First-principles data

## tin monoxide (space group P6₃mc, No. 186)
LDA results
average volume per atom: 19.1 A^3/atom
measured: SnO (P4/nmm): volume = 17.48 Å³/atom (diffraction)

## gallium antimonide-I
PBE+D3(BJ) results
Voigt–Reuss–Hill shear modulus: 29.66 GPa
Young's modulus E in the Hill approximation: 74.23 GPa
c11: 77.42 GPa
c12: 35.86 GPa
c44: 37.66 GPa
νH: 0.251
measured: shear modulus = 35.4 GPa (zincblende, isotropic polycrystal average), Young's modulus = 76 GPa (cubic, 298 K), C11 = 88.4 GPa (at 298 K, from ultrasonic wave velocities), C12 = 40.33 GPa (single crystal, 293 K, ultrasonic), C44 = 43.2 GPa (zinc blende, 300 K), Poisson's ratio = 0.3 (sphalerite)

## iron antimonate (space group F222, No. 22)
PBE results
average volume per atom: 12.8 A^3/atom

## Fe (space group I4/mmm), -0.8% uniaxial strain along [100]
PBE results
mean density of states in a window of roughly ±0.4 eV centred on EF: 1.261 states/eV per atom
largest on-site spin moment: 1.563 μB
total energy per atom referenced to zero strain: 1.111 meV/atom
uniaxial stress (+ tensile, − compressive): -4.230 GPa
measured: unstrained Fe (fcc, Fm-3m): ordered moment = 0.7 μB (for Fe, metastable fcc phase)